Simulation summary

SnCoSc2O6 (space group R3), substitutional nitrogen impurity at the oxygen site (NO) (site 1 of 2), 1 in 24 by HSE06 (remark: doubtful) -> theoretical largest spacing between adjacent energy levels near the Fermi level 2.670 eV
chalcopyrite magnesium silicon nitride (space group I-42d) by PBEsol (remark: doubtful: it relaxed to a cell whose proportions differ from the given one's by over 8%) -> theoretical electronic band gap 3.36 eV; vs measured: MgSiN2 (wurtzite-type superstructure, orthorhombic, Pna21): band gap = 5.6 eV (powder, X-ray absorption and emission spectroscopy)
Ti5Ge2Si (space group Fmmm), neutral Ti-on-Ge antisite, 32-atom cell by r²SCAN -> average outward displacement of the defect's nearest neighbors 0.027 Å, largest displacement of a host atom 0.068 Å
MoTi(010) (space group Pmmn), 4.4 Å film by PBEsol -> vacuum work function 4.49 eV
antifluorite potassium hexabromorhenate(IV) by r2SCAN+SOC (remark: not the ground state) -> max. atomic spin moment ms 2.426 μB, max. abs. orbital moment on a single atom 0.018 μB
Sr4ZnIn3 (space group P4/mmm), (110) surface, 5.6 Å film by PBEsol (remark: doubtful) -> near-Fermi-level density of states (DOS, window half-width ≈ 0.2 eV) 0.825 states/eV per atom
BiAgYb (space group P6_3mc) by MACE-MPA-0 (machine-learned potential) -> ΔHf -0.61 eV atom⁻¹
sodium trithiophosphate (space group Cmc2_1), neutral interstitial hydrogen (H(i)), 32-atom cell by evGW@r2SCAN (remark: doubtful) -> theoretical largest spacing between adjacent energy levels near the Fermi level 2.900 eV